{"formula": "Bi2BrI", "sg": "No. 12", "xc": "HSE06 hybrid DFT", "theoretical least direct gap [eV]": 1.03, "experiment": "BiBr0.5I0.5 (alloy, C2/m): band gap = 0.1 eV (77 K, laser ARPES on cleaved)"}
{"formula": "AlGe2Se", "sg": "No. 164", "xc": "HSE06 hybrid DFT", "theoretical least direct gap [eV]": 1.10}
{"formula": "F8Hg3O2Ta2", "sg": "No. 1", "xc": "HSE06 hybrid DFT", "theoretical least direct gap [eV]": 2.25}
{"formula": "rubidium calcium fluoride", "sg": "No. 221", "xc": "HSE06 hybrid DFT", "theoretical least direct gap [eV]": 8.90, "experiment": "band gap = 10.9 eV"}
{"formula": "Na2H(OH)", "sg": "P21/m", "xc": "HSE06 hybrid DFT", "theoretical least direct gap [eV]": 5.16}
{"formula": "PbBiO2I", "sg": "I4mm", "xc": "HSE06 hybrid DFT", "theoretical least direct gap [eV]": 3.07, "density [g/cm³]": 8.45}
{"formula": "BaLiP", "sg": "No. 194", "xc": "HSE06 hybrid DFT", "theoretical least direct gap [eV]": 1.68, "density [g/cm³]": 3.82, "energy above competing phases [meV/atom]": -46}
{"formula": "sodium cuprate(III)", "sg": "No. 12", "xc": "HSE06 hybrid DFT", "theoretical least direct gap [eV]": 2.98, "density [g/cm³]": 4.26, "energy above competing phases [meV/atom]": 5}
{"formula": "LiO5SiU", "sg": "No. 9", "xc": "HSE06 hybrid DFT", "theoretical least direct gap [eV]": 4.00, "density [g/cm³]": 5.32}
{"formula": "Zn2In(BO3)Cl2", "sg": "R3", "xc": "HSE06 hybrid DFT", "theoretical least direct gap [eV]": 4.75}
{"formula": "AgLi3Se2", "sg": "No. 72", "xc": "HSE06 hybrid DFT", "theoretical least direct gap [eV]": 3.16, "density [g/cm³]": 4.00, "energy above competing phases [meV/atom]": 12}
{"formula": "TlBiO2", "sg": "C2/c", "xc": "r2SCAN+rVV10", "theoretical least direct gap [eV]": 2.25}
{"formula": "AgS3Ta", "sg": "No. 63", "xc": "HSE06 hybrid DFT", "theoretical least direct gap [eV]": 0.89, "density [g/cm³]": 6.84, "energy above competing phases [meV/atom]": 19, "experiment": "AgS3Ta (phase not stated): density = 6.82 g/cm³ (orthorhombic, layered)"}
{"formula": "B2BeCaO5", "sg": "No. 14", "xc": "r2SCAN meta-GGA", "theoretical least direct gap [eV]": 6.55}
{"formula": "ramsdellite-type titanium dioxide", "xc": "r2SCAN meta-GGA", "theoretical least direct gap [eV]": 3.08, "experiment": "TiO2 (anatase, I41/amd): smallest direct gap = 3.5 eV"}
{"formula": "defect chalcopyrite cadmium indium selenide", "sg": "No. 82", "xc": "HSE06 hybrid DFT", "theoretical least direct gap [eV]": 1.85, "experiment": "smallest direct gap = 1.49 eV (β, absorption edge)"}
{"formula": "CuLiSe", "sg": "No. 129", "xc": "HSE06 hybrid DFT", "theoretical least direct gap [eV]": 1.76, "density [g/cm³]": 5.18, "energy above competing phases [meV/atom]": -19}
{"formula": "lanthanum fluorosulfide", "sg": "No. 129", "xc": "HSE06 hybrid DFT", "theoretical least direct gap [eV]": 2.41, "experiment": "optical gap = 2.8 eV (at an unstated temperature)"}
{"formula": "As4I2Te5", "sg": "No. 166", "xc": "HSE06 hybrid DFT", "theoretical least direct gap [eV]": 0.93}
{"formula": "Be2PdS3", "sg": "No. 131", "xc": "HSE06 hybrid DFT", "theoretical least direct gap [eV]": 2.57, "density [g/cm³]": 3.88, "energy above competing phases [meV/atom]": 9}
{"formula": "ZnFeInO4", "sg": "R3m", "xc": "HSE06 hybrid DFT", "theoretical least direct gap [eV]": 3.02}
{"formula": "thorium oxytelluride", "sg": "No. 129", "xc": "HSE06 hybrid DFT", "theoretical least direct gap [eV]": 0.81, "experiment": "optical gap = 1.45 eV (at an unstated temperature, by optical absorption, on a single crystal)"}
{"formula": "PZT 50/50", "sg": "No. 107", "xc": "HSE06 hybrid DFT", "theoretical least direct gap [eV]": 3.86}
{"formula": "potassium tantalate", "sg": "No. 227", "xc": "HSE06 hybrid DFT", "theoretical least direct gap [eV]": 5.11, "experiment": "KTaO3 (Pm-3m): smallest direct gap = 4.35 eV (single crystal, spectroscopic ellipsometry)"}
{"formula": "Br4SeW", "sg": "No. 79", "xc": "HSE06 hybrid DFT", "theoretical least direct gap [eV]": 2.22}
{"formula": "HfLi2N2", "sg": "No. 164", "xc": "DFT (PBEsol)", "theoretical least direct gap [eV]": 2.61}
{"formula": "As2GeK2", "sg": "No. 72", "xc": "r2SCAN+rVV10", "theoretical least direct gap [eV]": 1.17}
{"formula": "barium molybdate", "sg": "No. 141", "xc": "r2SCAN meta-GGA", "theoretical least direct gap [eV]": 4.39, "experiment": "BaMoO4 (scheelite, I41/a): optical gap = 4.47 eV (powder, ball-milled 30 min at 850 rpm, crystallite size 27 nm, UV-Vis absorption)"}
{"formula": "RbAsS2", "sg": "Cc", "xc": "HSE06 hybrid DFT", "theoretical least direct gap [eV]": 2.82}
{"formula": "chromium oxybromide", "sg": "No. 59", "xc": "r2SCAN+U+rVV10", "theoretical least direct gap [eV]": 1.81}
{"formula": "tellurium dioxide", "sg": "No. 43", "xc": "PBE0", "theoretical least direct gap [eV]": 5.98, "density [g/cm³]": 5.41, "experiment": "TeO2 (alpha-TeO2 (paratellurite), P41212): smallest direct gap = 3.79 eV (powder, diffuse reflectance spectroscopy); TeO2 (paratellurite, P41212): density = 6 g/cm³ (293 K)"}
{"formula": "AgAlO2", "sg": "P63/mmc", "xc": "HSE06 hybrid DFT", "theoretical least direct gap [eV]": 4.09}